Simulation summary

Na2SiO3 (Cmc21) / MACE-MPA-0 (machine-learned potential) / energy of formation: -2.5 eV per atom [experiment: formation enthalpy -1518.8 kJ/mol (298 K)]
MgAuB4 (P6/mmm), 2 + 2 superlattice / r²SCAN / energy of formation: 0.3 eV per atom
Hf2CTe (R3m, #160) / r²SCAN / energy of formation: -1.0 eV per atom
chalcopyrite zinc tin arsenide (I-42d, #122) / PET-OMAD-S (machine-learned potential) / energy of formation: -0.1 eV per atom [experiment: formation enthalpy -58.6 kJ/mol]
TaPt3 (P-6m2, #187) / r²SCAN / energy of formation: -0.4 eV per atom
Cr4BC (P4/mbm, #127), 2/2 SL / r2SCAN+rVV10 / energy of formation: 0.0 eV per atom
ordered Sr2Ag2As0.5P0.5Bi (P3m1, #156), 1/1 SL / HSE (remark: doubtful: it includes the strain energy of another functional's geometry) / energy of formation: -0.7 eV per atom
B19 WIr / OFR2 (remark: doubtful: it includes the strain energy of another functional's geometry) / energy of formation: -0.3 eV per atom
Cs2MoBr6 (P-3m1, #164) / GGA-PBEsol / energy of formation: -1.3 eV per atom
NbRu3 (P63/mmc) / r²SCAN / energy of formation: -0.1 eV per atom
epsilon-Ag3Sn / GGA-PBEsol / energy of formation: -0.1 eV per atom [experiment: formation enthalpy -18.8 kJ/mol, or -0.0486 eV per atom (extrapolated from measurements at 327 to 427 K, at 298 K, by electromotive force measurements)]
LiPdAu (P-4m2, #115), 2/2 SL / GGA-PBEsol / energy of formation: -0.3 eV per atom
CoNiAlSi2 (P2/c, #13), 2/2 SL / HSE (remark: doubtful: it includes the strain energy of another functional's geometry) / energy of formation: -0.5 eV per atom
ordered Ba0.25Sr0.75InAs (I4mm, #107) / PBEsol+D3(BJ) (remark: doubtful: it includes the strain energy of another functional's geometry) / energy of formation: -0.7 eV per atom
SrMg2As2 (I4/mmm, #139) / HSE / energy of formation: -1.0 eV per atom
RhCo4 (C2/m, #12) / r²SCAN (remark: doubtful: it includes the strain energy of another functional's geometry) / energy of formation: 0.0 eV per atom
ZrSnS2Te2 (Cm, #8) / r2SCAN+D3(BJ) / energy of formation: -0.9 eV per atom
LaTaFeSn2 (Cmme, #67), 1/1 SL / SevenNet-l3i5 (machine-learned potential) / energy of formation: -0.2 eV per atom
NiIn2 (I4/mcm, #140) / GGA-PBEsol / energy of formation: -0.2 eV per atom
YGaGe2 (P4/mmm, #123) / TM (remark: doubtful: it includes the strain energy of another functional's geometry) / energy of formation: -0.6 eV per atom
ordered Sc2In0.5Ga0.5S (P-3m1, #164), 2/2 SL / SevenNet-l3i5 (machine-learned potential) / energy of formation: -1.2 eV per atom
Sr4BiSbBr2 (P2/m, #10), 1/1 SL / r²SCAN / energy of formation: -1.7 eV per atom
OsRuN4 (P2/m), 1 + 1 superlattice / PET-OMat-S (machine-learned potential) / energy of formation: 0.4 eV per atom
TiMnCo4Sn2 (P4/mmm, #123), 1/1 SL / r²SCAN / energy of formation: -0.3 eV per atom